First-principles data

## NaLiB2O4 [I-4, no. 82], I-4 atomic arrangement with 33% mixed pairs
MACE-MPA-0 (machine-learned potential) results
volume: 8 Å³/atom

## Pb2WTeO8 [I-4, no. 82]
r2SCAN results
hole mass (harmonic mean over directions): 1.539 m_e

## Si3C2 [Cm, no. 8], -0.8% axial strain in the [010] direction
GFN1-xTB (tight binding) results
density of states within about 0.2 eV of the Fermi level: 0.214 states/eV per atom
energy relative to the unstrained cell: 0.422 meV/atom
uniaxial stress, positive in tension: -1.128 GPa

## Ti2PSn [P63/mmc, no. 194]
PET-OMat-S (machine-learned potential) results
volume: 18 Å³/atom

## GaSe, isolated sheet
PBE+D3 results
electron affinity: 3.9 eV

## Ti3Pd3GeSi2 [P-62m, no. 189], -2.4% isotropic strain within the (0001) plane
PBEsol results
volume: 15 Å³/atom

## TiCrC2 [R-3m, no. 166], +1.6% isotropic strain within the (11-20) plane
PBEsol results
density of states within about 0.2 eV of the Fermi level: 0.480 states/eV per atom
mean Fermi velocity: 2.824 10⁵ m/s
energy relative to the unstrained cell: 8.650 meV/atom
mean in-plane stress, positive in tension: 9.825 GPa

## PtAg4 [Immm]
EAM (force field) results
bulk modulus: 123 GPa

## WTi3Se5Te3 [P3m1, no. 156], under an applied pressure of 2 GPa
r2SCAN results
calculated band gap: 0.0 eV

## MoSi2-type AlAu2 [I4/mmm]
PBEsol results
volume: 16 Å³/atom

## Li2ScTaS4 [P2/m, no. 10]
PBE results
formation energy: -1.4 eV/atom

## LaTaO4 [P2/c], -0.5% uniaxial strain along [001]
r2SCAN results
volume: 14 Å³/atom
expt.: unstrained LaTaO4 (Cmc21): volume = 13.72 Å³/atom (diffraction)